Calculated properties

When anatase O2Ti [I41/amd, tetragonal] (-3% biaxial strain in the (001) plane) is calculated with r2SCAN meta-GGA, the average volume per atom is 11.3 Å3/atom. In the lab, unstrained O2Ti (I41/amd) shows a volume of 11.37 Å³/atom (298 K, diffraction).
When TaPtSe4 [P2/m] is calculated with MS1, the theoretical band gap is 0.00 eV.
We ran SevenNet-0 (machine-learned potential) on Ag3V [Pm-3m, cubic] and found that its compression modulus is 107 GPa.
When HfSn4S4Se6 [P3m1] (-1% biaxial strain in the (0001) plane) is calculated with r2SCAN+D3(BJ), the optical absorption threshold at 10 per micron is 2.198 eV, the R(589 nm) is 32.06 %, the index of refraction at 589 nm is 3.570, the Im(ñ) at 589 nm is 0.365, the index of refraction at 193 nm is 2.248 and the Im(ñ) at 193 nm is 2.578.
When Co3Cu4Ta3 [P3m1, trigonal] is calculated with r2SCAN meta-GGA, the net magnetization is 0.52 μB per atom.
We ran PET-OMAD-S+D3(BJ) (machine-learned potential) on SbSe2 [C2/m, monoclinic] (-1% biaxial strain in the (001) plane) and found that its strain-induced change in total energy is 1.478 meV per atom and its average in-plane stress (tensile positive) is -0.976 GPa.
When Cs3F6Rh [C2/m, monoclinic] is calculated with optPBE-vdW (remark: doubtful: it includes the strain energy of another functional's geometry), the heat of formation is -2.55 eV atom⁻¹.
When Ni2Zn [Immm, orthorhombic] is calculated with r2SCAN meta-GGA, the density of states within about 0.2 eV of the Fermi energy is 1.147 states/eV per atom and the average vF is 2.605 10⁵ m/s.
When PtSe8Sn2V [P-3m1, trigonal] is calculated with SevenNet-0 (machine-learned potential) (remark: doubtful: it includes the strain energy of another functional's geometry), the heat of formation is -0.40 eV atom⁻¹.
When AlAs5B2Ga2 [Cm, monoclinic] is calculated with r2SCAN meta-GGA, the theoretical band gap is 0.78 eV.
We ran DFT (PBEsol) on Nb2Si10TaV2 [I4/mmm, tetragonal] and found that its average volume per atom is 13.7 Å3/atom.
When MoGa2 [P6222] (+1.5% biaxial strain in the (0001) plane, other dimensions held) is calculated with DFT (PBEsol), the density of states within about 0.4 eV of the Fermi energy is 0.453 states/eV per atom, the strain-induced change in total energy is 7.967 meV per atom and the average in-plane stress (tensile positive) is 4.833 GPa.
We ran PET-MAD-S 1.6 (machine-learned potential) on GeMg4P8Sn3 [P1, triclinic] and found that its heat of formation is -0.40 eV atom⁻¹.
When AsCaP2 [P-1, triclinic] is calculated with HSE06 hybrid DFT, the theoretical band gap is 1.06 eV.
When Ba2CuPt [Amm2, orthorhombic] is calculated with PET-OMAD-S (machine-learned potential), the average volume per atom is 29.0 Å3/atom.
We ran r2SCAN meta-GGA on Fe5Ga [P4/mmm, tetragonal] (remark: doubtful: it includes the strain energy of another functional's geometry) and found that its heat of formation is 0.01 eV atom⁻¹.
We ran MACE-MPA-0 (machine-learned potential) on AlO6Pb2Ta [Fm-3m, cubic] and found that its average volume per atom is 12.5 Å3/atom.
When Al4InNP4 [Imm2, orthorhombic] is calculated with DFT (PBEsol), the average volume per atom is 19.1 Å3/atom.
We ran SevenNet-l3i5 (machine-learned potential) on Cu4Ti3 [I4/mmm, tetragonal] (-2.4% uniaxial strain along [001]) and found that its strain-induced change in total energy is 3.499 meV per atom and its uniaxial stress (tension positive) is -3.458 GPa.
We ran DFT (PBEsol) on Ni2W [C2/m, monoclinic] and found that its average volume per atom is 12.1 Å3/atom.
We ran vdW-DF on O4Ru [C2/c, monoclinic] (-2% biaxial strain in the (100) plane) and found that its CBM effective mass is 2.37 mₑ.
We ran r2SCAN+D3(BJ) on Re4S5Se2Te [P3m1] and found that its average volume per atom is 19.3 Å3/atom.
We ran HSE06 hybrid DFT on Ga4B3As7 [R3] and found that its theoretical Eg^dir is 2.622 eV.
When FeNiSe [P-3m1] (on the lattice of FeNiTe) is calculated with rev-vdW-DF2, the theoretical band gap is 0.00 eV.
We ran AM05 on CaFSe [C2/m, monoclinic] and found that its lowest q = 0 optical phonon frequency ν_opt (minus sign if imaginary) is 33.99 cm^-1.
When HfSe10Sn4 [P-3m1, trigonal] is calculated with vdW-DF-C09 (remark: doubtful: it includes the strain energy of another functional's geometry), the heat of formation is -0.59 eV atom⁻¹.
When Ga5Al2As5Sb2 [R3m] is calculated with PET-OMAD-S+D3(BJ) (machine-learned potential), the average volume per atom is 23.6 Å3/atom.
When HgPb2Se3 [Immm, orthorhombic] is calculated with r2SCAN meta-GGA, the density is 8.544 g cm⁻³, the mean nearest-neighbour (NN) spacing is 2.936 Å, the unit-cell edge length a is 4.249 Å, the b-axis lattice constant is 6.151 Å, the c is 12.67 Å and the mean distance between the selenium site and the 6 closest atoms is 3.024 Å.
We ran r2SCAN meta-GGA on N3VZr2 [Immm, orthorhombic] (+1% uniaxial strain along [100], other dimensions held) and found that its density of states within about 0.2 eV of the Fermi energy is 0.346 states/eV per atom, its near-EF spin polarization is 31.16 % and its max. atomic spin moment ms is 1.991 Bohr magnetons.
When AgBaHfNaS4 [P-42c, tetragonal] is calculated with SCAN (remark: doubtful: it includes the strain energy of another functional's geometry), the total-energy difference E − E(ordered I-4) is 6.122 meV per atom.
We ran DFT (PBEsol) on Ag2AlFeCl6I2 [P1] (spins alternating (010) planes) and found that its average volume per atom is 30.5 Å3/atom.
When Fe2PtGa3 [P4/mmm] is calculated with DFT (PBEsol), the net magnetization is 0.02 μB per atom.